{"formula": "alpha-Si3N4", "sg": "P31c", "xc": "r²SCAN", "mean clamped-ion dielectric constant": 4.049, "measured": "Si3N4 (amorphous): electronic permittivity = 3.8"}
{"formula": "LiF", "sg": "Fm-3m", "xc": "PBE+D3", "mean clamped-ion dielectric constant": 2.059, "mean long-wavelength refractive index": 1.435, "n_e − n_o": 0.000, "measured": "electronic permittivity = 1.9 (from n squared), refractive index = 1.3921 (cubic, single crystal, at 589 nm, 298 K)"}
{"formula": "NaCl-type sodium bromide", "case": "at 4 GPa", "xc": "GGA-PBE", "mean clamped-ion dielectric constant": 2.999, "mean long-wavelength refractive index": 1.732, "n_e − n_o": 0.000, "measured": "NaBr (Fm-3m) at ambient pressure: refractive index = 1.6412 (at 589.3 nm); NaBr (NaCl structure, Fm-3m) at ambient pressure: electronic permittivity = 2.62 (square of refractive index)"}
{"formula": "cubic zinc sulfide", "case": "at 6 GPa", "xc": "GGA-PBEsol", "mean clamped-ion dielectric constant": 6.085, "measured": "ZnS (zincblende, F-43m) at ambient pressure: electronic permittivity = 5.14"}
{"formula": "ordered MoSe1.5Te0.5", "sg": "#156", "case": "+1% biaxial strain in the (0001) plane", "xc": "PBE+D3(BJ)", "remark": "doubtful", "mean clamped-ion dielectric constant": 15.69, "mean long-wavelength refractive index": 3.961}
{"formula": "ordered Cd0.5Zn0.5Te", "sg": "#115", "case": "+0.8% uniaxial strain along [001]", "xc": "GGA-PBE", "remark": "doubtful", "mean clamped-ion dielectric constant": 9.672, "mean long-wavelength refractive index": 3.110}
{"formula": "ordered MoSe1.25Te0.75", "sg": "#6", "case": "-1.5% biaxial strain in the (001) plane", "xc": "r2SCAN+D3(BJ)-ATM", "remark": "doubtful", "mean clamped-ion dielectric constant": 13.60, "mean long-wavelength refractive index": 3.688}
{"formula": "hexagonal zinc telluride", "sg": "#186", "case": "+1% biaxial strain in the (0001) plane, other dimensions held", "xc": "GGA-PBE", "remark": "doubtful", "mean clamped-ion dielectric constant": 8.861, "measured": "unstrained ZnTe (sphalerite, F-43m): electronic permittivity = 7.28"}
{"formula": "rock-salt cesium hydride", "xc": "LDA", "mean clamped-ion dielectric constant": 3.394, "mean long-wavelength refractive index": 1.842, "n_e − n_o": 0.000, "measured": "refractive index = 1.28 (at 589 nm)"}
{"formula": "ScAl3O6", "sg": "#148", "xc": "r2SCAN+D3(BJ)", "mean clamped-ion dielectric constant": 3.318, "mean long-wavelength refractive index": 1.822, "n_e − n_o": -0.114}
{"formula": "CdZn2S2Se", "sg": "Imm2", "xc": "GGA-PBEsol", "remark": "doubtful", "mean clamped-ion dielectric constant": 6.703, "mean long-wavelength refractive index": 2.589}
{"formula": "KPt2S3", "sg": "R-3m", "xc": "GGA-PBEsol", "remark": "doubtful", "mean clamped-ion dielectric constant": 8.476, "mean long-wavelength refractive index": 2.911}
{"formula": "ordered K0.5Na0.5H", "sg": "#123", "xc": "LDA", "mean clamped-ion dielectric constant": 3.239, "mean long-wavelength refractive index": 1.800, "n_e − n_o": -0.017}
{"formula": "anti-Ruddlesden-Popper Ca4Sb2O", "sg": "I4/mmm", "xc": "GGA-PBEsol", "remark": "doubtful", "mean clamped-ion dielectric constant": 10.01, "mean long-wavelength refractive index": 3.164}
{"formula": "zinc-blende gallium phosphide", "sg": "#216", "case": "+2.4% biaxial strain in the (001) plane", "xc": "GGA-PBE", "remark": "doubtful", "mean clamped-ion dielectric constant": 11.02, "mean long-wavelength refractive index": 3.320, "measured": "unstrained GaP (F-43m): electronic permittivity = 9.11, refractive index = 3.31"}
{"formula": "LiCa3MgB3N6", "sg": "R-3m", "case": "+1.2% biaxial strain in the (0001) plane", "xc": "r2SCAN+D3(BJ)-ATM", "mean clamped-ion dielectric constant": 4.139, "mean long-wavelength refractive index": 2.034, "n_e − n_o": -0.034}
{"formula": "lithium niobite", "sg": "#194", "case": "+1% biaxial strain in the (0001) plane", "xc": "GGA-PBEsol", "mean clamped-ion dielectric constant": 8.770}
{"formula": "Na2Cd3Te4", "sg": "#215", "case": "at 1 GPa", "xc": "GGA-PBEsol", "remark": "doubtful", "mean clamped-ion dielectric constant": 7.418}
{"formula": "NaMgSb", "sg": "#129", "case": "-2.4% biaxial strain in the (001) plane", "xc": "GGA-PBE", "remark": "doubtful", "mean clamped-ion dielectric constant": 9.496, "mean long-wavelength refractive index": 3.082}
{"formula": "CsCl-type cesium iodide", "xc": "GGA-PBEsol", "mean clamped-ion dielectric constant": 3.503, "mean long-wavelength refractive index": 1.872, "n_e − n_o": 0.000, "measured": "electronic permittivity = 3 (CsCl type, infrared reflectivity oscillator fit), refractive index = 1.74"}
{"formula": "fluorite-type SrCl2", "sg": "Fm-3m", "xc": "PBEsol+D3(BJ)", "mean clamped-ion dielectric constant": 2.967, "mean long-wavelength refractive index": 1.722, "n_e − n_o": 0.000, "measured": "electronic permittivity = 2.7 (fluorite, 80 K), refractive index = 1.65 (at 589 nm)"}
{"formula": "rubidium iodide", "sg": "#225", "case": "on the lattice of RbBr", "xc": "revPBE", "mean clamped-ion dielectric constant": 2.829, "mean long-wavelength refractive index": 1.682, "n_e − n_o": 0.000, "measured": "unstrained RbI (NaCl type, Fm-3m): electronic permittivity = 2.63; unstrained RbI (rocksalt, Fm-3m): refractive index = 1.65 (single crystal)"}
{"formula": "ferroelectric LiNbO3", "sg": "R3c", "case": "-3% uniaxial strain along [1-100]", "xc": "r2SCAN+D3(BJ)", "mean clamped-ion dielectric constant": 4.907, "mean long-wavelength refractive index": 2.215, "measured": "unstrained LiNbO3 (R3c): electronic permittivity = 4.5 (single crystal, at 1060 nm, square of refractive index at 1.06 um), refractive index = 2.27 (at 700 nm)"}
{"formula": "Tl2InGaSe4", "sg": "#121", "case": "+4.5% uniaxial strain along [001]", "xc": "GGA-PBE", "remark": "doubtful", "mean clamped-ion dielectric constant": 8.930, "mean long-wavelength refractive index": 2.988}